Calculated properties

In3AsSb2 (Imm2), +2.25% biaxial strain in the (001) plane by PBEsol → cell volume per atom 33.0 Å3/atom
VAgP2 (R-3m) by PET-OMat-S (machine-learned potential) → frequency of the lowest Γ-point optical mode (negative values denote imaginary frequencies) -55.17 cm⁻¹
WMoS3Se (Pm) by PBEsol (remark: doubtful: it includes the strain energy of another functional's geometry) → formation enthalpy -0.90 eV atom⁻¹
RuMnO3 (R3c), -1% (0001) biaxial strain by PBE → net magnetic moment μ 0.60 μ_B/atom
RbBr (Pm-3m) by LDA → static dielectric constant ε_0 6.8; vs measured: RbBr (Fm-3m): static permittivity = 4.86 (298 K)
ZnK4P2 (R-3m), +0.5% (0001) biaxial strain by PBE → strain perpendicular to the (0001) plane -0.173 %
SnCe3O8 (P4/mmm) by PBE → cell volume per atom 13.1 Å3/atom
B4N3P (P-6m2) by revPBE+D3(BJ) → electron effective mass m* 0.07 m0
Ba2La2CdO6 (I4/mmm) by PBEsol → formation enthalpy -2.46 eV atom⁻¹
Sn2Mg2Se3S (I4/mmm), pressurized to 1 GPa by r2SCAN+rVV10 (remark: doubtful) → average DOS within approximately ±0.2 eV of the Fermi level 0.040 states/eV per atom
Al3PAs2 (Cmc2_1), uniaxially strained by +3% along [010] by GW (G₀W₀@PBE) → calculated electronic band gap 2.18 eV
MoTaTiSi6 (P2) by PET-MAD-S 1.6 (machine-learned potential) (remark: without LO-TO splitting) → top zone-centre optical mode 398 cm⁻¹
Ag3Co3Fe2 (P4mm) by LDA (remark: doubtful) → spin polarization near the Fermi level -56.62 %
bismuth(III) selenide (Bi2Se3) (Pnma), pressurized to 1.5 GPa by r2SCAN+rVV10 (remark: doubtful) → harmonic average of the effective mass of holes over crystal directions 0.579 m0; vs measured: Bi2Se3 (R-3m) at ambient pressure: hole mass = 0.12 m_e
cadmium(II) fluoride (CdF2) (P4_2/mnm), (001) plane strained biaxially by +2.4%, remaining dimensions unchanged by PBE (remark: doubtful) → harmonic average of the effective mass of holes over crystal directions 1.614 m0
spinel LiTi2O4 (Fd-3m), +4.5% biaxial strain in the (001) plane, other dimensions held by PET-MAD-S 1.6 (machine-learned potential) → elastic strain energy 37.25 meV atom⁻¹, mean in-plane stress σ_∥ (positive = tensile) 11.72 GPa
cubic BaTiO3 (Pm-3m) by LDA (remark: doubtful: it includes the strain energy of another functional's geometry) → ΔE relative to Amm2 -8.12 meV atom⁻¹
AlFeLa2O6 (R-3), -1% (0001) biaxial strain by MACE-MPA-0 (machine-learned potential) → elastic strain energy 2.566 meV atom⁻¹, mean in-plane stress σ_∥ (positive = tensile) -3.506 GPa
Y2PCl3 (P4/mmm), -0.75% (100) biaxial strain by MACE-MPA-0 (machine-learned potential) → cell volume per atom 27.4 Å3/atom
ZrHfPb2O6 (P4/mmm) by AM05 → calculated electronic band gap 2.42 eV
SnGeSiO6 (P2) by PBE (remark: doubtful) → harmonic average of the effective mass of holes over crystal directions 2.828 m0
triclinic nickel metavanadate by PBEsol → unit cell dimension a 4.743 Å, unit cell dimension b 7.057 Å, unit-cell edge length c 8.686 Å, theoretical density 4.514 g/cm3, mean nearest-neighbour distance 1.727 Å, minimum first-shell coordination distance d_min of V 1.626 Å; vs measured: a = 4.789, b = 7.162, c = 8.816 Å (powder, X-ray diffraction, on the paper's own axes)
ordered Sn0.2Si0.3Ge0.5 (I-4m2), +2.4% (001) biaxial strain by HSE06 → calculated electronic band gap 0.47 eV
HfV2CN2 (I4/mmm) by PBEsol → bulk modulus K 293 GPa
zinc-blende CuCl (F-43m), +1.5% biaxial strain in the (110) plane by PBE (remark: without LO-TO splitting) → top zone-centre optical mode 130 cm⁻¹; vs measured: unstrained CuCl (F-43m): highest zone-centre phonon = 166 cm⁻¹ (4.2 K, inelastic neutron scattering)
VMoN2 (P-6m2), lattice fixed to that of MoNbN2 by LDA → average DOS within approximately ±0.2 eV of the Fermi level 0.502 states/eV per atom, average band velocity magnitude at E_F 3.065 10⁵ m/s
WSe2, sheet by PBE → electron affinity 3.49 eV
ordered Cd0.5Mg0.5Pt2 (P-6) by SevenNet-0 (machine-learned potential) (remark: without LO-TO splitting) → top zone-centre optical mode 242 cm⁻¹
indium(III) phosphide (InP) by PET-MAD-S 1.6 (machine-learned potential) → cell volume per atom 25.7 Å3/atom; vs measured: volume = 25.27 Å³/atom (diffraction)
NiCo3Si8 (Pmmm), uniaxially strained by +2% along [001] by PBE → longest center-to-vertex distance in the Co coordination polyhedron 2.348 Å, mean strain normal to the load axis -0.631 %
V3Nb2C5 (I4/mmm) by WC (remark: doubtful: it includes the strain energy of another functional's geometry) → formation enthalpy -0.50 eV atom⁻¹
CdK4AsP (R3m) by PET-OMat-S+D3(BJ) (machine-learned potential) (remark: without LO-TO splitting) → top zone-centre optical mode 328 cm⁻¹